CsGd₂O₄Rb (P6̄m2) was studied in HSE06 hybrid DFT, where its calculated bandgap equals 4.44 eV. Within r2SCAN meta-GGA, SnB4O7 (P2/c) is found to have a modulus of rigidity of 27 GPa and a modulus of elasticity in tension of 68 GPa. H2SiCO (P-62m) was studied in HSE06 hybrid DFT, where its calculated minimum direct band gap equals 5.72 eV. Within r2SCAN meta-GGA, Al₄Os₃RuSi₂ (Amm2) is found to have a magnetization M of 0.00 μB/atom. BaC₂Ni (P4/nmm) was studied in DFT (PBEsol), where its Wulff-shape surface energy Σγ_hkl A_hkl/ΣA_hkl equals 0.54 J/m2, its surface area fraction of the dominant form on the equilibrium crystal shape equals 74 %, its flatness of the equilibrium crystal habit equals 1, its degree of elongation of the equilibrium particle shape equals 1.95, its sphericity of the Wulff shape equals 0.82 and its energy of formation for a particle 5 nanometres in size equals 0.103 eV per atom. BaNb₃O₆ (P6₃/mcm) was studied in r2SCAN meta-GGA, where its mean atomic volume equals 15.0 A^3/atom. When BaNb3O6 (R3m) is measured, the volume is 13.19 Å³/atom (diffraction). Within the study of doping limits (r2SCAN, against HSE06's band edges), delafossite CuLaO₂ is found to have a p-type Fermi-level pinning energy above the valence-band maximum of 0.51 eV. Within r2SCAN meta-GGA, blue gold (AuIn₂) is found to have an E_form of -0.31 eV per atom. Experimentally, it has a formation enthalpy of -18 kcal/mol (298.15 K). RaCu2TiS4 (Ama2) was studied in HSE06 hybrid DFT, where its calculated minimum direct band gap equals 2.51 eV and its calculated E_gap with SO coupling equals 2.45 eV. Within r2SCAN meta-GGA, HSeTb (P6̄m2) is found to have a modulus of rigidity of 68 GPa and a modulus of elasticity in tension of 163 GPa. Ga₂P₄SnZn (I4̄) was studied in r2SCAN meta-GGA, where its mean atomic volume equals 21.4 A^3/atom. BaCu₂F₂SeSrTe (P4/nmm) was studied in HSE06 hybrid DFT, where its magnetization M equals 0.00 μB/atom. Within HSE06 hybrid DFT, Al₃AsP₂ (Imm2) is found to have a calculated minimum direct band gap of 2.24 eV and a calculated E_gap with SO coupling of 2.08 eV. Cs2Zr3Nb6Sn4C6 (R-3) was studied in r2SCAN meta-GGA, where its mean atomic volume equals 21.0 A^3/atom. LuO₃V perovskite was studied in HSE06 hybrid DFT, where its calculated minimum direct band gap equals 2.44 eV. Within HSE06 hybrid DFT, GeOSr₃ (P6₃/mmc) is found to have a calculated bandgap of 1.36 eV.